Computed values

We ran SOGGA on a neutral Nb-on-In antisite in Nb3In in P4/mmm (32-atom cell) and found that its D(E) averaged from about 0.4 eV below to about 0.4 eV above E_F is 0.757 states/eV per atom.

When chromium gallium carbide (Cr₂GaC) in R3m is calculated with BEEF-vdW, the D(E) averaged from about 0.2 eV below to about 0.2 eV above E_F is 0.711 states/eV per atom and the avg. Fermi velocity v_F is 2.816 10⁵ m/s.

When BiMg₂N(11-20) surface in R-3m (slab thickness = 6.6 Å) is calculated with HSE06, the valence band maximum below the vacuum level is 3.9 eV.

When a Ge-for-O substitution in hexagonal lithium peroxide in P6₃/mmc (1 in every 16 substituted) is calculated with GGA-PBEsol, the net spin magnetic moment per cell is 0.009 μ_B and the largest atomic spin magnetic moment is 0.007 μ_B.

When S₅Sc₈SeSn₂ in Immm is calculated with r²SCAN+SOC, the calculated E_gap is 0.0 eV.

When neutral antisite In on the P sublattice (site 1 of 2) in AsGa₂In₂P₃ in Amm2 (32-atom simulation cell, with respect to the elemental phases) is calculated with HSE06 (remark: doubtful: it includes the strain energy of another functional's geometry), the energy of formation is 2.9 eV.

When the (010) surface of Ca6S5 in C2/m (6.0 Å film) is calculated with SOGGA, the γ_surf is 1.1 J m⁻².

We ran r²SCAN+rVV10+SOC on OsRh₈Ru in P2/m and found that its formation energy from the elements is 0.0 eV/atom.

We ran LDA on a Ni-for-Rh substitution in Ga₃Rh₂Sr₂ in C2/m (1 in every 8 substituted) (remark: doubtful: the cells may differ in a second way, such as a distortion that only some of them made, so their differences needn't come from the stated change) and found that its D(E) averaged from about 0.4 eV below to about 0.4 eV above E_F is 0.451 states/eV per atom.

When AgCaF₆Rb₂ in P4/mmm is calculated with GGA-PBEsol, the a is 4.388 Å and the unit-cell edge length c is 8.816 Å.

We ran PET-OMAD-S (machine-learned potential) on V2W2BC3 in Cm and found that its V/N is 9 Å^3/atom.

We ran HSE06 on a neutral Bi monovacancy in BiF₆In in R-3 (32-site supercell) and found that its calculated maximum bandgap in the neighbourhood of the Fermi energy is 4.381 eV and its calculated E_LUMO − E_HOMO is 0.000 eV.

When PdRh(11-20) surface in P3m1 (slab thickness = 8.1 Å) is calculated with HSE06, the calculated E_gap is 0.0 eV.

We ran r²SCANh on La2W2O9 in P-1 and found that its calculated maximum bandgap in the neighbourhood of the Fermi energy is 4.406 eV and its calculated E_LUMO − E_HOMO is 4.406 eV.

We ran HSE06 on a 2D slab of GeSnTe₂ in Pmc2₁ (2 monolayers) (remark: doubtful: the cells may differ in a second way, such as a distortion that only some of them made, so their differences needn't come from the stated change) and found that its calculated E_gap is 0.8 eV.

We ran HSE06 on CoFe₂MnNi₂(110) surface in P4mm (slab thickness = 5.2 Å) (remark: doubtful: it includes the strain energy of another functional's geometry) and found that its γ_surf is 1.2 J m⁻².

We ran HSE06 on AuSbTe in C2/c and found that its calculated direct band gap is 0.864 eV.

Measurements on the (001) surface of Al (Fm-3m) find a work function of 4.41 eV (fcc, (001) face). When α-aluminum(001) surface (slab thickness = 12.0 Å) is calculated with LDA, the E_vac − E_F is 4.4 eV.

We ran r²SCAN on the (10-10) surface of Cu3Sn in P63/mmc (4.8 Å film) and found that its mean distance to the closest neighbouring atom is 2.517 Å, its film thickness (nucleus to nucleus) is 3.130 Å and its minimum distance between any two atoms is 2.464 Å.

When HfO2 (P21/c) is measured, the band gap is 5.9 eV. We ran HSE12s on monoclinic HfO2 in P21/c and found that its calculated maximum bandgap in the neighbourhood of the Fermi energy is 6.042 eV and its calculated E_LUMO − E_HOMO is 6.042 eV.

When B₃N₂P(100) surface in I-4m2 (slab thickness = 6.9 Å) is calculated with PBEsol+D3(BJ), the E_vac − E_F is 4.7 eV.

We ran PET-MAD-S 1.6 (machine-learned potential) on a Cd-for-Sc substitution in discandium carbide (Sc₂C) in P-3m1 (1 in every 18 substituted) and found that its energy of substitution is 1.3 eV.

When the (001) surface of V2TiO5 in Cmcm (14.6 Å film) is calculated with r²SCAN, the γ_surf is 1.2 J m⁻².

When Cs₂STe₂Zn₂(110) surface in C2/m (slab thickness = 4.1 Å) is calculated with GGA-PBEsol, the CBM depth below vacuum is 1.7 eV.

We ran GGA-PBEsol on AlCdSSb in R3m and found that its formation energy from the elements is -0.4 eV/atom.

When Ga₅Zr₃ in Cmcm is calculated with PET-OMAD-S (machine-learned potential), the V/N is 17 Å^3/atom.

We ran optB88-vdW on AlPbPt₆ in P4/mmm and found that its D(E) averaged from about 0.4 eV below to about 0.4 eV above E_F is 0.503 states/eV per atom.

When a neutral C monovacancy (site 1 of 4) in C₄Ge₃Si₆Sn in Cm (42-site supercell) is calculated with GFN1-xTB (tight binding) (remark: doubtful: a label or description may not fit the structure that was computed), the D(E) averaged from about 0.4 eV below to about 0.4 eV above E_F is 0.187 states/eV per atom.

We ran LDA on AgCa₂ in P-62m and found that its D(E) averaged from about 0.4 eV below to about 0.4 eV above E_F is 0.746 states/eV per atom.

We ran r²SCAN on neutral antisite Zr on the Cu sublattice in CuRhSi₂Zr in I-4m2 (25-site supercell) and found that its mean radial displacement of the defect's first coordination shell (positive outward) is 0.102 Å and its maximum host-atom displacement is 0.197 Å.

We ran HSE06 on an As-for-O substitution in rock-salt strontia (1 in every 16 substituted) (remark: doubtful) and found that its net spin magnetic moment per cell is 1 μ_B.

When the (110) surface of TiAu2Al in P4/mmm (8.6 Å film) is calculated with r²SCAN, the γ_surf is 1.2 J m⁻².